- SrRhGa₃(100) slab [No. 107], 13.0 Å film: WC calculated band gap 0.00 eV
- La3Ti2N6 [I4/mmm]: r2SCAN volume 14.5 Å³/atom
- mercury selenide [No. 62], nanosheet, 1 layer: rev-vdW-DF2 electron affinity 4.11 eV
- ScHfTe₄ [No. 10], titanium on the hafnium site (Ti_{Hf}), 1 in 4: optB88-vdW (remark: doubtful: it includes the strain energy of another functional's geometry) substitution energy 0.47 eV
- PdNi2Ge2 [P1], In substituting for Pd (12-fold site), 1 in 6: r2SCAN substitution energy 1.57 eV
- CsMgBr3 [P63/mmc], (10-10) surface, 6.5 Å film: MS-PBEl surface energy 0.07 J/m2
- Sr₂CeIrO₆(010) slab [No. 14], 8.8 Å film: HSE06 (remark: doubtful) calculated band gap 0.53 eV; vs experiment: bulk Sr2CeIrO6 (P21/c): band gap = 0.3 eV (activation fit to high-temperature resistivity)
- dinickel germanide [No. 189], neutral nickel vacancy (V_{Ni}) (12-fold site), 27-atom cell, Ge-rich: r²SCAN+rVV10+SOC formation energy 0.23 eV
- YZr₂Zn [No. 99], neutral zinc vacancy (V_{Zn}), 32-atom cell, from the pure elements: r2SCAN formation energy 1.44 eV
- ScZr₂Fe, (001) slab, about 8 Å thick (on the ordered crystal's own axes), with Ru for the outermost Fe: r2SCAN work function 3.67 eV
- ordered Hg₀.₆Zn₀.₄Te(100) slab [No. 44], 8.9 Å film: r2SCAN surface energy 0.20 J/m2
- YCo₂BGe, (100) slab, about 7 Å thick (on the ordered crystal's own axes): optPBE-vdW work function 3.99 eV
- CoAl₅(10-10) slab [No. 164], 7.3 Å film: r2SCAN work function 4.24 eV
- bismuth tantalate(010) slab [No. 8], 3.9 Å film: HISS calculated smallest direct gap 5.156 eV; vs experiment: bulk BiTaO4 (P-1): band gap = 3.06 eV (powder, UV-vis diffuse reflectance)
- Au5BiS4 [P-1], (100) surface, 12.1 Å film: PBEsol surface energy 0.25 J/m2
- PbBrI [No. 189]: HSE06 mean electron effective mass 0.27 m_e
- TiCo₆Al₅(010) slab [No. 65], 6.0 Å film: r2SCAN mean distance to the nearest neighbour 2.432 Å, distance between the film's outermost nuclei 4.152 Å, shortest distance between two atoms 2.398 Å
- Ta₅NbMo₆ [No. 71], neutral niobium on the tantalum site (Nb_{Ta}) (site 2 of 3), 24-atom cell: PBEsol density of states within about 0.4 eV of the Fermi level 0.716 states/eV per atom
- Pd₅Ag₂Au₂Sn₃ [No. 44]: r2SCAN density 11.96 g/cm³, mean distance to the nearest neighbour 2.766 Å, lattice constant a 4.023 Å, lattice constant b 12.24 Å, lattice constant c 8.449 Å, mean distance from Au to its 12 nearest neighbours 2.940 Å
- ZrCuGa(11-20) slab [No. 187], 10.4 Å film: r²SCAN+D3(BJ)-ATM (remark: doubtful: it includes the strain energy of another functional's geometry) surface energy 2.26 J/m2
- Sc₂ZrAlC [No. 123], neutral zirconium vacancy (V_{Zr}), 30-atom cell, from the pure elements: r2SCAN formation energy 3.44 eV
- K₄NiPdTe₄ [No. 12]: HSE12 mean electron effective mass 0.36 m_e
- Ti₆SnPb [No. 38]: vdW-DF-C09 calculated band gap 0.00 eV
- La2Ag3GaAl4 [P-4m2], Cd substituting for Ga, 1 in 4: r²SCAN+SOC (remark: doubtful: it includes the strain energy of another functional's geometry) substitution energy 0.55 eV